Simulation summary

Q: What does DFT-PBEsol give for the Sc2ZnAl(110) surface [Fm-3m] (slab thickness = 7.1 Å)?
A: The surface energy σ is 1.48 J m-2.

Q: What does DFT-PBEsol give for chalcopyrite CuGaTe2 [I-42d]?
A: The mean atomic volume is 26.8 Å³ per atom.

Task: estimate the DFT-PBEsol result for a (110) surface slab of LiAg2Cd (about 9 Å thick, with lead in place of the outermost cadmium) (remark: doubtful).
Answer: electronic DOS in a window of about ±0.2 eV centered on the Fermi energy 0.384 states/eV per atom

Task: estimate the DFT-PBEsol result for the C54 TiGe2(100) surface (slab thickness = 5.0 Å).
Answer: surface energy σ 1.65 J m-2

Task: estimate the HSE06@PBE result for the Si2N2O(110) surface [Cmc2_1] (slab thickness = 4.7 Å).
Answer: computed lowest direct band-gap energy E_dir 4.960 eV

Task: estimate the DFT-PBE result for a C substitutional on N (C_N) in wurtzite GaN [P6_3mc] (1 out of 18) (remark: doubtful: it includes the strain energy of another functional's geometry).
Answer: energy of substitution 3.38 eV

Task: estimate the DFT-PBEsol result for the InTe(010) surface [C2/m] (slab thickness = 4.5 Å).
Answer: electron affinity 4.38 eV

Task: estimate the optB88-vdW result for the (100) surface of SrPd2Ge2 [I4/mmm] (4.4 Å film) (remark: doubtful: it includes the strain energy of another functional's geometry).
Answer: surface energy σ 0.97 J m-2

Q: What does DFT-PBEsol give for PdIrCo3 [P2/m]?
A: The electronic DOS in a window of about ±0.4 eV centered on the Fermi energy is 1.182 states/eV per atom, the electron spin polarization in an energy window around EF is -42.26 %, the largest single-site spin moment (m_max) is 1.909 μB and the mixing enthalpy with respect to R-3m Ir2Co3 and R-3m Pd2Co3 is 30.29 meV atom⁻¹.

Q: What does DFT-PBE give for a Sr substitutional on K (Sr_K) in KYF4 [R-3m] (1 out of 4)?
A: The unit-cell edge length a is 4.039 Å, the lattice constant c is 20.67 Å, the ⟨dNN⟩ (dopant site, 6-fold coordination) is 2.493 Å and the volume change per atom is -1.551 %.

Task: estimate the DFT-PBEsol result for the TaNbCP(11-20) surface [P-6m2] (slab thickness = 4.0 Å) (remark: doubtful: the cells may differ in a second way, such as a distortion that only some of them made, so their differences needn't come from the stated change).
Answer: surface energy σ 0.86 J m-2

Q: What does PBE+D3 give for an ultrathin sheet of ordered Mg0.5Cd0.5Cl2 [C2/m] (layer count 2)?
A: The computed lowest direct band-gap energy E_dir is 4.125 eV.

Q: What does DFT-r2SCAN give for CsRbSBr3I3 [R3m] (remark: doubtful: it includes the strain energy of another functional's geometry)?
A: The mixing enthalpy with respect to R3m Cs2SBr3I3 and R3m Rb2SBr3I3 is 0.941 meV atom⁻¹.

Q: What does DFT-PBE give for the (100) surface of PdSeS [Pca21] (8.8 Å film)?
A: The electron affinity is 4.58 eV.

Task: estimate the SevenNet-l3i5 (machine-learned potential) result for the CoAuSi2(010) surface [Pmn2_1] (slab thickness = 5.5 Å).
Answer: surface energy σ 0.84 J m-2

Task: estimate the DFT-PBE result for rutile VO2 [P4_2/mnm].
Answer: mean atomic volume 10.1 Å³ per atom
Experiment gives it a volume of 9.77 Å³/atom (diffraction).